First-principles data

Calculations on Y₄N₃ in I4/mmm, tetragonal with r²SCAN yield a shear elastic modulus of 96.1 GPa, an E-modulus of 232 GPa, a negative ratio of transverse to axial strain of 0.21, a ρ of 5.56 g cm⁻³, a bulk modulus B of 131 GPa and a universal anisotropy factor AU of 0.00.
With r²SCAN+rVV10, we obtain for La₆PSe₅ in C2/m, monoclinic a shear elastic modulus of 38.9 GPa, an E-modulus of 99.5 GPa, a negative ratio of transverse to axial strain of 0.28, a ρ of 6.22 g cm⁻³, a bulk modulus B of 75.2 GPa and a universal anisotropy factor AU of 2.3.
With r²SCAN, we obtain for Y4RhAl3 in Pmm2 a shear elastic modulus of 28.8 GPa, an E-modulus of 75.6 GPa, a negative ratio of transverse to axial strain of 0.31, a ρ of 4.66 g cm⁻³, a bulk modulus B of 63.5 GPa and a universal anisotropy factor AU of 1.7.
With r²SCAN, we obtain for Ti₃Ru₄Zn in P4/mmm, tetragonal a shear elastic modulus of 105 GPa, an E-modulus of 271 GPa, a negative ratio of transverse to axial strain of 0.30, a ρ of 9.00 g cm⁻³, a bulk modulus B of 221 GPa and a universal anisotropy factor AU of 0.18.
Calculations on In₃AsP₂ in Cc, monoclinic with r²SCAN+rVV10 yield a shear elastic modulus of 32.0 GPa, an E-modulus of 82.9 GPa, a negative ratio of transverse to axial strain of 0.29, a ρ of 5.06 g cm⁻³, a bulk modulus B of 67.0 GPa and a universal anisotropy factor AU of 0.69.
With r²SCAN, we obtain for Mg₂CdZnS₄ in I4̄2m, tetragonal a shear elastic modulus of 22.7 GPa, an E-modulus of 60.8 GPa, a negative ratio of transverse to axial strain of 0.34, a ρ of 3.28 g cm⁻³, a bulk modulus B of 64.0 GPa and a universal anisotropy factor AU of 1.2.
With r²SCAN+rVV10, we obtain for SiNCl in Pca2₁, orthorhombic a shear elastic modulus of 30.1 GPa, an E-modulus of 71.6 GPa, a negative ratio of transverse to axial strain of 0.19, a ρ of 2.47 g cm⁻³, a bulk modulus B of 27.0 GPa and a universal anisotropy factor AU of 8.7.
As measured, YTaO4 (P2/c) has a Young's modulus of 182 GPa (film, nanoindentation). As measured, YTaO4 (phase not stated) has a density of 7.5 g/cm³ (Nb-activated phosphor). With r²SCAN, we obtain for M-yttrium tantalate in C2/c, monoclinic a shear elastic modulus of 76.9 GPa, an E-modulus of 199 GPa, a negative ratio of transverse to axial strain of 0.30, a ρ of 7.53 g cm⁻³, a bulk modulus B of 161 GPa and a universal anisotropy factor AU of 0.30.
With r²SCAN, we obtain for BaLaBiO₄ in Imma, orthorhombic a shear elastic modulus of 24.6 GPa, an E-modulus of 67.9 GPa, a negative ratio of transverse to axial strain of 0.38, a ρ of 6.51 g cm⁻³, a bulk modulus B of 94.4 GPa and a universal anisotropy factor AU of 1.0.
Calculations on PrZn in Pm3̄m, cubic with r²SCAN yield a shear elastic modulus of 28.8 GPa, an E-modulus of 73.6 GPa, a negative ratio of transverse to axial strain of 0.28, a ρ of 6.76 g cm⁻³, a bulk modulus B of 54.6 GPa and a universal anisotropy factor AU of 0.53.
Calculations on PtGeO₄ in P2/m, monoclinic with r²SCAN yield a shear elastic modulus of 116 GPa, an E-modulus of 302 GPa, a negative ratio of transverse to axial strain of 0.30, a ρ of 9.08 g cm⁻³, a bulk modulus B of 243 GPa and a universal anisotropy factor AU of 3.7.
Calculations on K2NiF4-type Ba₂ZrS₄ with r²SCAN+rVV10 yield a shear elastic modulus of 32.1 GPa, an E-modulus of 82.2 GPa, a negative ratio of transverse to axial strain of 0.28, a ρ of 4.23 g cm⁻³, a bulk modulus B of 62.5 GPa and a universal anisotropy factor AU of 0.63.
Calculations on Y₇Ta₃O₁₈ in P1̄, triclinic with r²SCAN yield a shear elastic modulus of 87.8 GPa, an E-modulus of 225 GPa, a negative ratio of transverse to axial strain of 0.28, a ρ of 6.76 g cm⁻³, a bulk modulus B of 168 GPa and a universal anisotropy factor AU of 0.32.
With r²SCAN, we obtain for NiPd₃Zn₁₂ in P4/mmm, tetragonal a shear elastic modulus of 40.3 GPa, an E-modulus of 110 GPa, a negative ratio of transverse to axial strain of 0.36, a ρ of 8.91 g cm⁻³, a bulk modulus B of 132 GPa and a universal anisotropy factor AU of 3.0.
Calculations on UMoB4 in Cmmm with r²SCAN yield a shear elastic modulus of 204 GPa, an E-modulus of 473 GPa, a negative ratio of transverse to axial strain of 0.16, a ρ of 9.89 g cm⁻³, a bulk modulus B of 232 GPa and a universal anisotropy factor AU of 0.22.
With r²SCAN, we obtain for ScPdAu₄ in C2/m, monoclinic a shear elastic modulus of 39.6 GPa, an E-modulus of 109 GPa, a negative ratio of transverse to axial strain of 0.38, a ρ of 15.1 g cm⁻³, a bulk modulus B of 150 GPa and a universal anisotropy factor AU of 1.1.
Calculations on ZrPt5Ga in P4/mmm with r²SCAN yield a shear elastic modulus of 89.1 GPa, an E-modulus of 235 GPa, a negative ratio of transverse to axial strain of 0.32, a ρ of 16.5 g cm⁻³, a bulk modulus B of 212 GPa and a universal anisotropy factor AU of 0.24.
With r²SCAN, we obtain for CaIr₂O₆ in P3̄1m, trigonal a shear elastic modulus of 47.9 GPa, an E-modulus of 126 GPa, a negative ratio of transverse to axial strain of 0.31, a ρ of 7.46 g cm⁻³, a bulk modulus B of 96.8 GPa and a universal anisotropy factor AU of 0.76.
Calculations on CaZrMn₄Si₄ in P4/mmm, tetragonal with r²SCAN yield a shear elastic modulus of 83.0 GPa, an E-modulus of 205 GPa, a negative ratio of transverse to axial strain of 0.23, a ρ of 5.03 g cm⁻³, a bulk modulus B of 128 GPa and a universal anisotropy factor AU of 0.51.
With r²SCAN+rVV10, we obtain for Cd₂SnSiAs₄ in I4̄, tetragonal a shear elastic modulus of 29.2 GPa, an E-modulus of 76.0 GPa, a negative ratio of transverse to axial strain of 0.30, a ρ of 5.41 g cm⁻³, a bulk modulus B of 63.7 GPa and a universal anisotropy factor AU of 0.73.
In the lab, Mg2P2O7 (P21/c) shows a density of 3.058 g/cm³ (monoclinic). With r²SCAN, we obtain for alpha-magnesium pyrophosphate a shear elastic modulus of 67.7 GPa, an E-modulus of 171 GPa, a negative ratio of transverse to axial strain of 0.26, a ρ of 3.09 g cm⁻³, a bulk modulus B of 116 GPa and a universal anisotropy factor AU of 0.41.
With r²SCAN, we obtain for V₅Mn₄Fe in P4/mmm, tetragonal a shear elastic modulus of 83.1 GPa, an E-modulus of 194 GPa, a negative ratio of transverse to axial strain of 0.16, a ρ of 6.64 g cm⁻³, a bulk modulus B of 96.3 GPa and a universal anisotropy factor AU of 0.01.
Calculations on C₅H₆N₄ in P1̄, triclinic with r²SCAN+rVV10 yield a shear elastic modulus of 8.0 GPa, an E-modulus of 20.5 GPa, a negative ratio of transverse to axial strain of 0.28, a ρ of 1.51 g cm⁻³, a bulk modulus B of 14.3 GPa and a universal anisotropy factor AU of 5.1.
Calculations on Ba2Pd3In6 in P-62m with r²SCAN yield a shear elastic modulus of 18.7 GPa, an E-modulus of 50.4 GPa, a negative ratio of transverse to axial strain of 0.35, a ρ of 7.39 g cm⁻³, a bulk modulus B of 55.4 GPa and a universal anisotropy factor AU of 0.15.
Calculations on Na₂BaCuV₂O₈ in C2/c, monoclinic with r²SCAN yield a shear elastic modulus of 33.8 GPa, an E-modulus of 87.8 GPa, a negative ratio of transverse to axial strain of 0.30, a ρ of 4.24 g cm⁻³, a bulk modulus B of 72.0 GPa and a universal anisotropy factor AU of 0.40.
With r²SCAN, we obtain for GaSnS2 in I4/mcm a shear elastic modulus of 13.3 GPa, an E-modulus of 36.1 GPa, a negative ratio of transverse to axial strain of 0.36, a ρ of 4.36 g cm⁻³, a bulk modulus B of 41.4 GPa and a universal anisotropy factor AU of 3.9.
In experiments on BiO(NO3) (phase not stated), the density is 4.93 g/cm³ (298 K). With r²SCAN+rVV10, we obtain for bismuthyl nitrate (BiO(NO₃)) in Aem2, orthorhombic a shear elastic modulus of 22.3 GPa, an E-modulus of 56.7 GPa, a negative ratio of transverse to axial strain of 0.27, a ρ of 6.08 g cm⁻³, a bulk modulus B of 38.2 GPa and a universal anisotropy factor AU of 0.92.
With r²SCAN, we obtain for Au₆AlGe₂ in C2/m, monoclinic a shear elastic modulus of 15.7 GPa, an E-modulus of 44.8 GPa, a negative ratio of transverse to axial strain of 0.42, a ρ of 13.7 g cm⁻³, a bulk modulus B of 92.1 GPa and a universal anisotropy factor AU of 2.9.
With r²SCAN, we obtain for Sc₃CoAl in C2/m, monoclinic a shear elastic modulus of 34.8 GPa, an E-modulus of 90.2 GPa, a negative ratio of transverse to axial strain of 0.29, a ρ of 3.84 g cm⁻³, a bulk modulus B of 71.9 GPa and a universal anisotropy factor AU of 1.8.
With r²SCAN, we obtain for Sc₂CrRh₉ in P4/mmm, tetragonal a shear elastic modulus of 108 GPa, an E-modulus of 277 GPa, a negative ratio of transverse to axial strain of 0.28, a ρ of 10.3 g cm⁻³, a bulk modulus B of 214 GPa and a universal anisotropy factor AU of 0.59.
With r²SCAN, we obtain for HfCrSb₄ in Cm, monoclinic a shear elastic modulus of 32.4 GPa, an E-modulus of 82.7 GPa, a negative ratio of transverse to axial strain of 0.28, a ρ of 8.25 g cm⁻³, a bulk modulus B of 59.3 GPa and a universal anisotropy factor AU of 1.2.
Calculations on CaRhPdSn₂ in P4/nmm, tetragonal with r²SCAN yield a shear elastic modulus of 30.2 GPa, an E-modulus of 81.8 GPa, a negative ratio of transverse to axial strain of 0.36, a ρ of 7.45 g cm⁻³, a bulk modulus B of 93.9 GPa and a universal anisotropy factor AU of 0.22.